Q: What does PBEsol give for cubic PbTiO3 [Pm-3m, no. 221] (Pm-3m starting model)?
A: The average volume per atom is 12.1 Å³/atom.
In experiments on PbTiO3 (P4mm), the volume is 12.63 Å³/atom (diffraction).

Q: What does LDA give for RuNi3Si8 [P4/mmm, no. 123]?
A: The average volume per atom is 13.2 Å³/atom.

Q: What does PBE give for BaSrTi2O6 [Fm-3m]?
A: The average volume per atom is 12.7 Å³/atom.

Q: What does MACE-MPA-0 (machine-learned potential) give for Y2C2N4O [C2/c, no. 15] (+1% (001) biaxial strain)?
A: The average volume per atom is 12.7 Å³/atom.

Q: What does PBE give for Cd2SeTe [R3m, no. 160]?
A: The average volume per atom is 33.0 Å³/atom.

Task: estimate the PBEsol result for Pd3Ni3GeSi2 [P-6, no. 174].
Answer: average volume per atom 12.6 Å³/atom

Q: What does r²SCAN+D3(BJ) give for MgSn3O4 [Pmm2] (at 4.5 GPa)?
A: The average volume per atom is 15.4 Å³/atom.

Q: What does PBE give for LaNdCuO4 [I4mm, no. 107]?
A: The average volume per atom is 13.9 Å³/atom.

Q: What does LDA give for In4AsN3 [P-43m] (+2.25% uniaxial strain along [111])?
A: The average volume per atom is 18.2 Å³/atom.

Task: estimate the r²SCAN result for CSi7 [I-42m, no. 121].
Answer: average volume per atom 17.1 Å³/atom

Task: estimate the optB88-vdW result for rocksalt YN [Fm-3m, no. 225].
Answer: average volume per atom 14.7 Å³/atom
Experiment gives YN (Fm-3m) a volume of 14.65 Å³/atom (diffraction).

Task: estimate the PBE result for SrCaAl2O6 [P4/mmm] (+0.75% uniaxial strain along [001]).
Answer: average volume per atom 11.0 Å³/atom

Task: estimate the PBE result for Pb2F2ClBr [P4mm, no. 99].
Answer: average volume per atom 22.4 Å³/atom

Task: estimate the optB88-vdW result for PdAs2 [C2/c, no. 15].
Answer: average volume per atom 20.7 Å³/atom
In experiments on PdAs2 (Pa-3), the volume is 17.81 Å³/atom (diffraction).

Task: estimate the LDA result for VSi2 [I4/mmm].
Answer: average volume per atom 12.3 Å³/atom
Experiment gives VSi2 (P6422) a volume of 12.82 Å³/atom (diffraction).

Task: estimate the PBEsol result for Zn2CrGe2 [Imm2, no. 44].
Answer: average volume per atom 16.1 Å³/atom

Task: estimate the PET-MAD-S 1.6 (machine-learned potential) result for InGaSeTe [Ima2, no. 46].
Answer: average volume per atom 28.7 Å³/atom

Task: estimate the CHGNet 0.3.0 (machine-learned potential) result for rhombohedral Sb.
Answer: average volume per atom 30.7 Å³/atom
Experimentally, it has a volume of 30.20 Å³/atom (diffraction).

Task: estimate the PBEsol result for MnNiB2P2 [Pm, no. 6].
Answer: average volume per atom 10.6 Å³/atom

Q: What does PET-MAD-S 1.6 (machine-learned potential) give for sillimanite (Al2SiO5) (uniaxial strain ε = +2% along [001])?
A: The average volume per atom is 10.5 Å³/atom.
When unstrained Al2SiO5 (Pnma) is measured, the volume is 10.38 Å³/atom (298 K, diffraction).

Q: What does MACE-MPA-0 (machine-learned potential) give for BiNbSe4 [Cmmm]?
A: The average volume per atom is 28.7 Å³/atom.

Q: What does PBE give for PbSnSe2 [R-3m, no. 166]?
A: The average volume per atom is 28.8 Å³/atom.

Q: What does PBEsol give for SrCaRu2O6 [Imm2] (-1.5% uniaxial strain along [100])?
A: The average volume per atom is 11.5 Å³/atom.

Task: estimate the PET-MAD-S 1.6 (machine-learned potential) result for Hg3PSb [Pmm2, no. 25].
Answer: average volume per atom 27.5 Å³/atom